DFT results

compound & symmetry & case & expt. & theory & remark & result \\
\hline
honeycomb sodium iridate & - & - & - & PBEsol & the same as without the splitting, since it is a metal in PBEsol & highest phonon at Γ with LO-TO splitting 543 cm⁻¹ \\
zinc-blende ZnSe & - & - & static permittivity = 9.2 (zincblende) & r2SCAN & - & static dielectric constant 9.4 \\
ZnY$_{2}$BaO$_{5}$ & Pnma & - & a = 12.324, b = 5.706, c = 7.068 Å (diffraction, on the paper's own axes) & HSE06 & - & lattice constant a 12.308 Å; lattice constant b 5.697 Å; lattice constant c 7.078 Å \\
rock-salt tin telluride & - & - & volume = 31.11 Å³/atom (diffraction) & rev-vdW-DF2 & - & volume 32.4 Å³ per atom \\
delafossite cuprous ferrite & - & - & - & PBEsol & the same as without the splitting, since it is a metal in PBEsol & highest phonon at Γ with LO-TO splitting 679 cm⁻¹ \\
Os$_{2}$La & P6$_{3}$/mmc & - & Os2La (Fd-3m): volume = 19.29 Å³/atom (diffraction) & revTPSS & - & volume 18.8 Å³ per atom \\
tetragonal potassium bifluoride & - & - & formation enthalpy = -219.98 kcal/mol (298 K) & revPBE & - & formation energy -2.18 eV per atom \\
B2 YMg & Pm-3m & - & C44 = 39 GPa & BEEF-vdW & - & elastic constant C33 55.8 GPa; elastic constant C44 39.3 GPa; elastic constant C66 39.3 GPa \\
KAg2PS4 & I-42m & on the r2SCAN structure & - & LC-ωPBE & - & calculated least direct gap 7.70 eV \\
KAl$_{3}$S$_{2}$O$_{14}$H$_{6}$ & R$\bar{3}$m & - & - & SCAN & - & bulk modulus 69 GPa \\
ZB gallium arsenide & - & - & band gap = 1.43 eV (zincblende) & HSE06 & - & calculated band gap 1.27 eV \\
rhombohedral gallium fluoride & - & - & formation enthalpy = -1163 kJ/mol (298 K) & PBE+D3 & - & formation energy -2.61 eV per atom \\
orpiment (arsenic trisulfide) & P2$_{1}$/c & - & volume = 23.14 Å³/atom (diffraction) & revPBE & it relaxed far from the starting structure & volume 41.0 Å³ per atom \\
silver molybdate (Ag$_{2}$MoO$_{4}$) & Fd$\bar{3}$m & - & - & HSE06+D3 & D3 may have made this false; the highest polar mode's & TO phonon at Γ 815 cm⁻¹ \\
alpha-zinc phosphide & P4$_{2}$/nmc & - & band gap = 1.5 eV & r²SCAN+D4 & - & calculated band gap 0.68 eV \\
ZnMn2O4 & I41/amd & - & a = 5.72, c = 9.245 Å (hetaerolite) & revPBE & - & lattice constant a 5.763 Å; lattice constant c 9.632 Å \\